Simulation summary

According to DFT (PBE), β-TaNO(001) (7.7 Å thick film) has an ionization energy of 6.90 eV. At the DFT (PBE) level, orthorhombic Cd2HfO4 (Pbam) shows an energy of formation of -2.07 eV/atom. According to DFT (PBEsol), hcp Co has a volume of 10.3 Å³/atom. When Co (P63/mmc) is measured, the volume is 11.07 Å³/atom (diffraction). According to DFT-LDA, the Bi_Ti defect in trigonal TiMoS3Se (P3m1) (substitution level 1/4) (remark: doubtful: it includes the strain energy of another functional's geometry) has a substitution energy of 5.11 eV. At the DFT-LDA level, the (001) surface of fcc La (Fm-3m) (20.6 Å film) shows a work function of 2.98 eV. Experiment gives La (P63/mmc) a work function of 3.4 eV. According to DFT (PBEsol), tetragonal ZrCuSiAs (P4/nmm) has a volume of 15.7 Å³/atom. According to DFT (r2SCAN), tetragonal CaMnBi2(100) (P4/nmm) (6.8 Å thick film) (remark: not the ground state; doubtful) has a work function of 3.78 eV. According to SevenNet-0 (machine-learned potential), SiAs2O7 (P63/m) has a volume of 13.4 Å³/atom. At the DFT (PBEsol) level, rhombohedral Al2NP(11-20) (R3m) (8.7 Å thick film) (remark: doubtful: it includes the strain energy of another functional's geometry) shows a surface energy of 0.55 J/m2. According to DFT (PBEsol), orthorhombic TaW (Cmm2) has a density of states within about 0.2 eV of the Fermi level of 0.718 states/eV per atom. According to DFT (PBE), orthorhombic MnFe2Co(010) (Imm2) (6.0 Å thick film) has a work function of 4.72 eV. At the TPSS level, monoclinic Hf4Ta3NbRe4 (P2/m) (remark: doubtful: it includes the strain energy of another functional's geometry) shows an energy of formation of -0.31 eV/atom. At the DFT (PBEsol) level, tetragonal CoPtNi(110) (I4mm) (7.4 Å thick film) shows a surface energy of 2.48 J/m2. At the DFT (PBEsol) level, the (110) surface of FeRu (P4/mmm) (9.1 Å film) (remark: doubtful) shows a density of states within about 0.2 eV of the Fermi level of 1.730 states/eV per atom. At the DFT (PBE) level, V substituting for Ti in HfTiN2 (Pmmn) (1 in 8) shows a density of states within about 0.4 eV of the Fermi level of 0.377 states/eV per atom. At the DFT (r2SCAN) level, a vanadium substitutional on tin (site 2 of 2) in orthorhombic HfSn3O8 (C222) (substitution level 1/12) shows a substitution energy of -1.90 eV. According to DFT (PBE), tetragonal K2WBr2Cl4 (I4/mmm) has a volume of 29.5 Å³/atom. According to DFT (PBE), monoclinic BaS2 (C2/c) has a volume of 30.2 Å³/atom. Experiment gives it a volume of 29.04 Å³/atom (diffraction). At the PBE+D3(BJ) level, a sheet of Zr2S2SeTe (Pm) (1 layer) (remark: doubtful) shows a work function of 4.95 eV. At the DFT (PBE) level, the S_Se defect (next to 3 Pt) in trigonal PdPtTe2Se2 (P3m1) (12.5% S-doped) shows a density of states within about 0.4 eV of the Fermi level of 0.377 states/eV per atom. At the HSE06@PBE level, a (0001) film of Si3N4 (about 7 Å thick, with Sb for the outermost N) shows a calculated band gap of 2.27 eV. At the DFT-LDA level, tetragonal NiCuAl2(110) (P4/mmm) (8.3 Å thick film) (remark: doubtful: it includes the strain energy of another functional's geometry) shows a surface energy of 1.67 J/m2. At the HSE06@PBE level, a 2D form of SnSi3S4Se4 (remark: doubtful) shows an electron affinity of 5.58 eV. At the DFT (PBEsol) level, the Ba_Rb defect in cubic RbCsPtI6 (F-43m) (substitution level 1/4) shows a calculated widest gap near the Fermi level of 0.295 eV and a calculated gap between filled and empty levels of 0.000 eV.